First-principles data

SevenNet-0+D3(BJ) (machine-learned potential) predicts that triclinic C<sub>5</sub>H<sub>4</sub>N<sub>2</sub>O<sub>3</sub>S<sub>2</sub> (space group P-1, #2) has a volume of 11 Å³ per atom. Experiment gives C5H4N2O3S2 (P-1) a volume of 11.38 Å³/atom (293 K, diffraction).

r²SCAN+D3(BJ) predicts that tetragonal MgAg<sub>2</sub>TiSe<sub>4</sub> (space group I-4, #82) has a volume of 26 Å³ per atom.

PBEsol predicts that FrAgCu2S2 (space group C2/c) (P-1 order) has a volume of 28 Å³ per atom.

vdW-DF gives tetragonal Zr<sub>2</sub>WSi<sub>2</sub> (space group P4/mbm, #127) (+2.4% biaxial strain in the (001) plane) a volume of 18 Å³ per atom.

MS-B86bl gives tetragonal NbCoNi<sub>2</sub>Al<sub>4</sub> (space group P4/mmm, #123) a volume of 13 Å³ per atom.

PBEsol gives rhombohedral Pb<sub>2</sub>CdSnTe<sub>4</sub> (space group R-3m, #166) a volume of 31 Å³ per atom.

r²SCAN+D4 predicts that wurtzite InAs has a volume of 28 Å³ per atom. In experiments on InAs (F-43m), the volume is 27.79 Å³/atom (diffraction).

PBEsol predicts that tetragonal GaSb (space group P4<sub>2</sub>/mnm, #136) has a volume of 30 Å³ per atom.

MACE-MPA-0 (machine-learned potential) predicts that hexagonal RbScS<sub>2</sub> (space group P6<sub>3</sub>/mmc, #194) has a volume of 25 Å³ per atom. When RbScS2 (R-3m) is measured, the volume is 23.98 Å³/atom (293 K, diffraction).

SevenNet-l3i5 (machine-learned potential) gives tetragonal Ti<sub>4</sub>RuFe<sub>3</sub> (space group I4/mmm, #139) a volume of 13 Å³ per atom.

r²SCAN+rVV10 gives ZrTe2 (space group P63mc) a volume of 32 Å³ per atom.

MACE-MPA-0 (machine-learned potential) gives orthorhombic Ta<sub>3</sub>Ru<sub>4</sub>Cu (space group Pmmm, #47) a volume of 15 Å³ per atom.

rVV10 predicts that monoclinic C<sub>5</sub>H<sub>5</sub>Br<sub>5</sub> (space group P2<sub>1</sub>/c, #14) (at 8 GPa) has a volume of 13 Å³ per atom. Experiment gives C5H5Br5 (P21/c) at ambient pressure a volume of 16.50 Å³/atom (150 K, diffraction).

MS0 predicts that rhombohedral HfWTi<sub>3</sub>C<sub>5</sub> (space group R3m, #160) (at 4 GPa) has a volume of 10 Å³ per atom.

SevenNet-l3i5 (machine-learned potential) gives IrCo6 (space group R-3m) a volume of 12 Å³ per atom.

PBEsol predicts that monoclinic ZnV<sub>2</sub>Se<sub>4</sub> (space group C2/m, #12) (+1% biaxial strain in the (001) plane) has a volume of 18 Å³ per atom.

HSE06+D3 predicts that monoclinic C<sub>4</sub>H<sub>3</sub>N<sub>3</sub> (space group Pc, #7) (+1.5% uniaxial strain along [001]) has a volume of 11 Å³ per atom. Measurements on unstrained C4H3N3 (Pc) find a volume of 10.74 Å³/atom (158 K, diffraction).

PET-OMAD-S (machine-learned potential) predicts that A15 Nb<sub>3</sub>Ir (-0.5% uniaxial strain along [111]) has a volume of 17 Å³ per atom. In the lab, unstrained Nb3Ir (Pm-3n) shows a volume of 16.89 Å³/atom (diffraction).

r²SCAN+D3(BJ) gives InGaF6 (space group R-3) a volume of 13 Å³ per atom.

rVV10 gives urea (CH<sub>4</sub>N<sub>2</sub>O) (space group P-42<sub>1</sub>m, #113) (at 2 GPa) a volume of 8 Å³ per atom. In experiments on CH4N2O (P-421m) at ambient pressure, the volume is 9.11 Å³/atom (293 K, diffraction).

MACE-MPA-0 (machine-learned potential) predicts that tetragonal Zr<sub>2</sub>WAu (space group P4/mmm, #123) has a volume of 19 Å³ per atom.

PBEsol gives ZrV2 (space group P6/mmm) a volume of 16 Å³ per atom. Measurements on ZrV2 (Fd-3m) find a volume of 17.01 Å³/atom (diffraction).

r²SCAN+D3(BJ) gives triclinic AuFeClBr<sub>3</sub> (space group P1, #1) a volume of 30 Å³ per atom.

Stillinger-Weber (force field) gives hexagonal ZnS (space group P6<sub>3</sub>mc, #186) a volume of 20 Å³ per atom. As measured, it has a volume of 19.78 Å³/atom (16-layer polytype, diffraction).

PBEsol gives Cd3GeS3Te (space group Amm2) (-3% biaxial strain in the (001) plane) a volume of 25 Å³ per atom.

MACE-MPA-0 (machine-learned potential) gives W2RhNi8 (space group C2/m) a volume of 12 Å³ per atom.

r2SCAN predicts that hexagonal Ni<sub>3</sub>Co (space group P6<sub>3</sub>/mmc, #194) has a volume of 11 Å³ per atom.

GFN1-xTB (tight binding) predicts that hexagonal W<sub>3</sub>NbSe<sub>8</sub> (space group P-6m2, #187) has a volume of 19 Å³ per atom.

r2SCAN predicts that Hf3Pt2NiAl3 (space group P-62m) (+0.8% uniaxial strain along [0001]) has a volume of 17 Å³ per atom.

PBEsol gives tetragonal Ta<sub>5</sub>VPt<sub>2</sub> (space group P-4m2, #115) (spins alternating (100) planes) a volume of 16 Å³ per atom.

r²SCAN+D3(BJ) predicts that monoclinic C<sub>14</sub>H<sub>8</sub>Se<sub>2</sub> (space group P2<sub>1</sub>/c, #14) has a volume of 11 Å³ per atom. When it is measured, the volume is 12.07 Å³/atom (298 K, diffraction).

r2SCAN gives monoclinic CdCuZn<sub>2</sub>O<sub>4</sub> (space group P2/m, #10) (at 4 GPa) a volume of 10 Å³ per atom.